DFT results

Ba3TaNbO8 (space group R3m) | r2SCAN+D3(BJ)-ATM | average ε_∞: 3.530 | mean long-wavelength refractive index: 1.879 | signed birefringence (n_ε − n_ω): 0.031
Bi3YO4Se2 (space group Amm2) | PBEsol | average ε_∞: 10.55 | mean long-wavelength refractive index: 3.248
AuKSe2 (space group P4/mbm), (100) plane strained biaxially by -2% | PBEsol (remark: doubtful) | average ε_∞: 8.127 | mean long-wavelength refractive index: 2.851
AlPdTiLi (space group F-43m) | PBEsol (remark: doubtful) | average ε_∞: 23.95 | lattice thermal conductivity at 300 K, averaged over x, y and z: 15.49 W/(m K) | Tr(κ_L)/3 at 300 K with zero isotopic mass variance: 16.54 W/(m K) | mean long-wavelength refractive index: 4.894
InGa3AlP5 (space group Imm2) | PBEsol (remark: doubtful) | average ε_∞: 10.31 | lattice thermal conductivity at 300 K, averaged over x, y and z: 31.71 W/(m K) | Tr(κ_L)/3 at 300 K with zero isotopic mass variance: 32.57 W/(m K) | mean long-wavelength refractive index: 3.211
PtZnGe4N4 (space group P42/mcm) | PBEsol | average ε_∞: 5.105 | mean long-wavelength refractive index: 2.259
Sc3InBN5 (space group Imm2) | PBEsol (remark: doubtful) | average ε_∞: 10.53 | mean long-wavelength refractive index: 3.245
CsInTe (space group P3m1) | PBEsol (remark: doubtful) | average ε_∞: 7.643 | mean long-wavelength refractive index: 2.765
Pb5Sn3O12 (space group P1), (001) plane strained biaxially by -0.5% | PBEsol (remark: doubtful) | average ε_∞: 7.398 | mean long-wavelength refractive index: 2.720
CsKBr2 (space group R-3m) | PBEsol | average ε_∞: 2.662 | mean long-wavelength refractive index: 1.632 | signed birefringence (n_ε − n_ω): 0.009
Cs4OBrI (space group I4mm) | PBEsol (remark: doubtful) | average ε_∞: 3.022 | mean long-wavelength refractive index: 1.738
SnZnO2 (space group I4mm) | r²SCAN | average ε_∞: 4.719 | mean long-wavelength refractive index: 2.172
HgRb2GeSe4 (space group I-4) | PBEsol (remark: doubtful) | average ε_∞: 6.295 | mean long-wavelength refractive index: 2.509
Al4CO4 (space group Cmc21) | PBEsol | average ε_∞: 3.359 | mean long-wavelength refractive index: 1.833; vs experimental value: Al4CO4 (orthorhombic): refractive index 2.01 (at 589 nm, greatest principal value)
InTl3K2I6 (space group C2) | HLE16 | average ε_∞: 3.361 | mean long-wavelength refractive index: 1.833
MgCaSrTeO6 (space group Cm) | r2SCAN+D3(BJ)-ATM | average ε_∞: 3.458 | mean long-wavelength refractive index: 1.859
rock-salt CaO (space group Fm-3m) | r²SCAN | average ε_∞: 3.523 | mean long-wavelength refractive index: 1.877 | signed birefringence (n_ε − n_ω): 0.000; vs experimental value: electronic permittivity 3.33 (rocksalt), refractive index 1.84 (lime, average index)
AgRbCsSb (space group Ama2) | PBEsol (remark: doubtful) | average ε_∞: 7.108 | mean long-wavelength refractive index: 2.666
WYN3 (space group R3c), at p = 5 GPa | LDA | average ε_∞: 13.03 | mean long-wavelength refractive index: 3.610
CuAlSe2 (space group P63/mmc) | PBEsol (remark: doubtful) | average ε_∞: 7.913 | mean long-wavelength refractive index: 2.813; vs experimental value: CuAlSe2 (I-42d): electronic permittivity 6.3 (298 K, from refractive index squared); CuAlSe2 (chalcopyrite, I-42d): refractive index 2.6
AgCN (space group P6mm) | r²SCAN | average ε_∞: 3.419 | mean long-wavelength refractive index: 1.849 | signed birefringence (n_ε − n_ω): 0.273; vs experimental value: AgCN (R3m): refractive index 1.93 (at 589 nm, along c)
KTe (space group Pbam) | SG4 (remark: doubtful) | average ε_∞: 8.219 | mean long-wavelength refractive index: 2.867
RbIBr (space group C2/m) | r2SCAN+D3(BJ) | average ε_∞: 3.283 | mean long-wavelength refractive index: 1.812
Cs3TaS2Se2 (space group Fmm2) | EV93 | average ε_∞: 3.438 | mean long-wavelength refractive index: 1.854
Hg3PbS4 (space group I-42m) | r²SCAN | average ε_∞: 7.725 | mean long-wavelength refractive index: 2.779
Li4Ba2Ca2SbAs3 (space group Cm) | PBEsol (remark: doubtful: it relaxed to a cell whose proportions differ from the given one's by over 8%) | average ε_∞: 10.27 | mean long-wavelength refractive index: 3.205
YLuNb2O8 (space group C2) | r²SCAN | average ε_∞: 4.543 | mean long-wavelength refractive index: 2.131
ordered In0.25Ga0.75N (space group Pm) | PBEsol (remark: doubtful) | average ε_∞: 6.686 | mean long-wavelength refractive index: 2.586
CsAgC2 (space group P4/mmm) | HLE16 | average ε_∞: 2.394 | mean long-wavelength refractive index: 1.547 | signed birefringence (n_ε − n_ω): 0.268
Sr3AsClBr2 (space group P4/mmm) | LDA | average ε_∞: 4.865 | mean long-wavelength refractive index: 2.206 | minimum optical phonon frequency ω_min at the Γ point (imaginary modes negative): 10.10 cm-1
Cs2SiAsP (space group Ima2) | r2SCAN+D4 | average ε_∞: 5.288 | mean long-wavelength refractive index: 2.300
CdPb3SSeTe2 (space group Cm) | PBEsol (remark: doubtful) | average ε_∞: 18.39 | mean long-wavelength refractive index: 4.288